{"compound": "ZnF2", "space_group": "No. 87", "method": "r2SCAN", "net spin moment [μB/atom]": 0.00}
{"compound": "LaLuAg2Te4", "space_group": "Cmm2", "method": "r2SCAN", "optical permittivity ε_opt": 9.48}
{"compound": "InGaS3", "space_group": "No. 156", "method": "r2SCAN+rVV10", "net spin moment [μB/atom]": 0.00}
{"compound": "Ba2Tl3Ga", "space_group": "No. 11", "method": "r2SCAN", "theoretical density [g/cm3]": 8.23, "decomposition energy (negative if stable) [meV/atom]": 33, "cohesive energy [eV atom⁻¹]": 2.69, "electronic DOS g(E_F) [per eV per atom]": 0.22}
{"compound": "Ag3Ga", "space_group": "No. 59", "method": "r2SCAN", "theoretical density [g/cm3]": 9.66, "decomposition energy (negative if stable) [meV/atom]": 24, "cohesive energy [eV atom⁻¹]": 2.85, "electronic DOS g(E_F) [per eV per atom]": 0.31}
{"compound": "Th2SbTe", "space_group": "No. 225", "method": "r2SCAN+rVV10", "integrated solar absorptance A_sol of an optically flat surface [%]": 53, "plasmonic FOM (−Re ε/Im ε) at 800 nm": 0.00}
{"compound": "GaAsCl", "space_group": "No. 164", "method": "r2SCAN+rVV10", "VB1–VB2 splitting at the VBM [eV]": 0.00, "minimum CB to CB+1 separation ΔE_min around the CBM [eV]": 0.67, "minimum splitting between the top two valence bands near the VBM [eV]": 0.00, "absolute CBM offset between spin channels [eV]": 0.00, "depth of the highest opposite-spin valence state below the valence band maximum [eV]": 0.00, "average in-plane m_e* [mₑ]": 0.11}
{"compound": "SrAl2SiP", "space_group": "P3m1", "method": "PBEsol", "phonon-limited electrical resistivity at 300 K in the lowest-resistivity direction [uOhm cm]": 23.04, "ρ_max/ρ_min over crystal directions": 4.08, "Ziman resistivity ρ_e-ph at T = 77 K [uOhm cm]": 4.87, "phonon-limited (1/ρ)(dρ/dT) at T = 300 K [% per K]": 0.37, "Drude transport lifetime τ_tr at T = 300 K [fs]": 7.3, "DFT-PBEsol intraband plasma frequency [eV]": 4.67}
{"compound": "RhAsS", "space_group": "No. 31", "method": "r2SCAN+rVV10", "net spin moment [μB/atom]": 0.00}
{"compound": "Na3Tl2Te", "space_group": "No. 164", "method": "PBE", "formation energy from the elements [eV atom⁻¹]": -0.33}
{"compound": "BSeBr", "space_group": "No. 6", "method": "r2SCAN+rVV10", "mean atomic volume [Å^3/atom]": 26.3}
{"compound": "Ag5PS4Cl2", "space_group": "No. 38", "method": "r2SCAN", "static dielectric constant κ": 12.7}
{"compound": "PtAs", "space_group": "No. 194", "method": "r2SCAN", "net spin moment [μB/atom]": 0.00}
{"compound": "Rb6OSe2", "space_group": "No. 147", "method": "HSE06+D3", "formation energy from the elements [eV atom⁻¹]": -1.21}
{"compound": "Rh2MoO6", "space_group": "No. 136", "system": "nonmagnetic calculation", "method": "r2SCAN+U", "theoretical band gap E_g [eV]": 0.00}
{"compound": "BaPt2Al2", "space_group": "I4/mmm", "method": "r2SCAN", "volume-normalized absorption cross-section of a small spherical particle in water, averaged over λ = 700–1350 nm [μm² per μm³]": 3.9, "volume-normalized absorption cross-section of a small spherical particle in water, averaged over λ = 400–700 nm [μm² per μm³]": 30.1}
{"compound": "BaAl2S4", "space_group": "No. 97", "method": "Slack's formula on r2SCAN's elastic constants", "lattice thermal conductivity at 300 K from the Slack model [W m⁻¹ K⁻¹]": 4.6}
{"compound": "CsZnPO4", "space_group": "No. 62", "method": "r2SCAN+rVV10", "theoretical density [g/cm3]": 4.26, "decomposition energy (negative if stable) [meV/atom]": 15, "cohesive energy [eV atom⁻¹]": 4.83}
{"compound": "Rb4Zr3Se14", "space_group": "No. 15", "method": "r2SCAN+rVV10", "mean atomic volume [Å^3/atom]": 30.6, "experiment": "volume = 29.84 Å³/atom (153 K, diffraction)"}
{"compound": "cubic CsSnI3", "space_group": "Pm-3m", "method": "r2SCAN+rVV10", "theoretical density [g/cm3]": 4.51, "decomposition energy (negative if stable) [meV/atom]": 27, "cohesive energy [eV atom⁻¹]": 2.76}
{"compound": "KPt5(CN)11", "space_group": "No. 5", "method": "HSE06, on the structure from r2SCAN, of the electrons alone, at long wavelengths", "HSE06-calculated refractive-index anisotropy Δn": 0.491, "n_HSE06": 1.776}
{"compound": "HgAs2O6", "space_group": "No. 193", "method": "r2SCAN", "CBM effective mass [mₑ]": 0.23}
{"compound": "CsLu(CO3)2", "space_group": "I-4m2", "method": "HSE06", "formation energy from the elements [eV atom⁻¹]": -2.21}
{"compound": "Re2OsSi2", "space_group": "No. 139", "method": "r2SCAN", "logarithmic moment ω_log of the Eliashberg spectral function at the r2SCAN level [meV]": 20.6, "clean-limit London penetration depth (r2SCAN) [nm]": 47, "r2SCAN superconducting coherence length in the clean limit [nm]": 1491, "twice the first moment of the Eliashberg function α²F(ω) in r2SCAN [meV²]": 242}